First-principles data

With r²SCAN+rVV10, we obtain for O3 Rb2 Sn2 (R-3m) a ρ_calc of 4.78 g cm⁻³, an energy relative to the most stable decomposition products of -58 meV atom⁻¹ and a cohesive energy per atom of 4.07 eV per atom.

With r²SCAN, we obtain for V4C2N (P2/c) (no spin) an E_form of -0.8 eV per atom.

Calculations on thallous bromide (TlBr) (P63/mmc) with PBE yield an average volume per atom of 48 Å³/atom. As measured, TlBr (Pm-3m) has a volume of 31.52 Å³/atom (diffraction).

Calculations on Fe1 K2 O3 (C2/c) with r²SCAN+U yield an E_form of -1.6 eV per atom.

With HSE06, we obtain for HeAlF3 (P-62m) a calculated Eg^dir of 11.62 eV.

With PBE, we obtain for Bi1 Lu1 O4 (C2/c) a magnetization M of 0.0 Bohr magnetons per atom.

With r²SCAN, we obtain for B3 Sc1 Ta1 (Cmcm) (spin-unpolarized) a G of 223 GPa and a tensile modulus of 511 GPa.

With r²SCAN, we obtain for Ba3 Er2 O6 (Cmce) an E_form of -3.3 eV per atom.

With r²SCAN, we obtain for As2 Na1 O8 Pa1 (I-4) a ρ_calc of 6.31 g cm⁻³, an energy relative to the most stable decomposition products of -10 meV atom⁻¹ and a cohesive energy per atom of 5.20 eV per atom.

With r²SCAN+U, we obtain for cobaltous oxide (CoO) (C2221) a calculated Eg^dir of 2.99 eV.

Calculations on Pr1 S1 Se1 (P21/c) with PBEsol yield an E_form of -1.7 eV per atom.

Calculations on Ir1 Os9 (R3m) with r²SCAN yield a ρ_calc of 22.51 g cm⁻³, an energy relative to the most stable decomposition products of 14 meV atom⁻¹, a cohesive energy per atom of 8.01 eV per atom and a DOS at the Fermi level of 0.63 per eV per atom.

Calculations on Cs2 Mn2 N1 O3 (R3) with r²SCAN+rVV10 yield a maximum local magnetic moment of 3.32 μ_B, a μ0M of 0.00 T and an energy gain of the FM state over the most stable alternative spin configuration of -71 meV per magnetic atom.

With r²SCAN+rVV10, we obtain for Ge2 O3 Rb2 (R-3m) a magnetization M of 0.0 Bohr magnetons per atom.

Calculations on As1 Fe6 Ni1 (I4/mmm) with r²SCAN yield a magnetization M of 2.2 Bohr magnetons per atom.

Calculations on B6 Ir1 Re1 W1 (Cm) with r²SCAN yield an E_form of -0.3 eV per atom.

Calculations on B2 Os1 W2 (P4/mnc) with r²SCAN yield an average volume per atom of 11 Å³/atom.

Calculations on layered LiCrO2 (R-3m) with constrained RPA (on PBEsol's bands without spin) yield a U_cRPA (frontier d bands) of 3.7 eV, an on-site exchange interaction J of the frontier d bands in the constrained random-phase approximation of 0.47 eV, a cRPA U/W ratio of the frontier d bands of 2.11 and an interionic electron-transfer cost normalised to the hopping-induced spread of the orbitals of 2.48.

With r²SCAN, we obtain for Lu1 N2 Ta1 (Fm-3m) a ρ_calc of 14.29 g cm⁻³, an energy relative to the most stable decomposition products of 1157 meV atom⁻¹ and a cohesive energy per atom of 6.03 eV per atom.

Calculations on ThV2O7 (P63/mmc) with PBEsol, harmonic yield a lowest zone-centre optic phonon wavenumber calculated with PBEsol (negative when imaginary) of 30 cm^-1, a highest Γ-point phonon frequency without LO-TO splitting (PBEsol) of 995 cm^-1, a PBEsol-calculated frequency of the lowest-lying cell-doubling phonon (negative for an unstable mode) of 16 cm^-1, a largest imaginary phonon frequency from PBEsol (shown as negative, 0 if none) of 0 cm^-1, an ω_max (PBEsol phonons) of 998 cm^-1 and a centroid of the PBEsol phonon density of states of 360 cm^-1.

Calculations on TaNSe (Pmmn) with r²SCAN+rVV10 yield an E_form of -1.1 eV per atom.

With r²SCAN, we obtain for KOH·4H2O (Cmm2) a ρ_calc of 1.77 g cm⁻³, an energy relative to the most stable decomposition products of 30 meV atom⁻¹ and a cohesive energy per atom of 3.53 eV per atom.

Calculations on Se4 Ta2 Tl1 (P3m1) with vdW-DF-cx yield a ρ_calc of 9.19 g cm⁻³, an energy relative to the most stable decomposition products of 17 meV atom⁻¹ and a DOS at the Fermi level of 0.59 per eV per atom.

Calculations on K1 La1 O6 Ru2 (Imm2) with r²SCAN yield a ρ_calc of 6.52 g cm⁻³, an energy relative to the most stable decomposition products of 7 meV atom⁻¹, a cohesive energy per atom of 5.36 eV per atom and a DOS at the Fermi level of 0.26 per eV per atom.

With r²SCAN, we obtain for Ba1 Cs2 O7 Pa2 (I4/mmm) a calculated bandgap energy of 3.4 eV.

Calculations on Bi1 Ce1 F4 Th1 (P63mc) with r²SCAN+U yield an E_form of -3.5 eV per atom.

Calculations on Al1 Ir2 Mn2 (I4/mmm) with r²SCAN yield a noncollinear (NCL) energy gain ΔE vs. the lowest collinear (CL) state of 4.8 meV per magnetic atom, an energy lowering due to spin noncollinearity with the structure frozen of 4.0 meV per magnetic atom, a noncoplanar stabilization energy relative to the most stable coplanar or collinear spin configuration of 0.0 meV per magnetic atom, a stabilisation energy of the lowest-energy order found (collinear or non-collinear) with respect to the candidate's own magnetic order of 4.8 meV per magnetic atom, a spin-spin angle θij of the nearest noncollinear pair of 118 deg and a resultant moment per magnetic site with spin orientations relaxed of 0.00 μ_B.

With LDA against the same mixture, we obtain for skutterudite CeFe4P12 (compare: mixture) a LDA decomposition energy (compound minus competing-phase mixture) of -108 meV atom⁻¹.

With r²SCAN, we obtain for Al2 Bi1 Na1 O6 (R3) an E_form of -2.2 eV per atom.

Calculations on Ba1 Cr2 F6 (I4122) with r²SCAN+U yield a ρ_calc of 4.24 g cm⁻³.

With r²SCAN, we obtain for B1 Co3 Ni3 P2 (P-62m) a maximum local magnetic moment of 0.66 μ_B, a μ0M of 0.29 T, an abs((N_↑ − N_↓)/(N_↑ + N_↓)) at EF of 71 % and an energy gain of the FM state over the most stable alternative spin configuration of 5 meV per magnetic atom.

With DD-r²SCANH with spin-orbit coupling, we obtain for Ag1 K3 O2 (R-3c) a DD-r2SCANH minimum direct gap minus fundamental gap of 0.00 eV.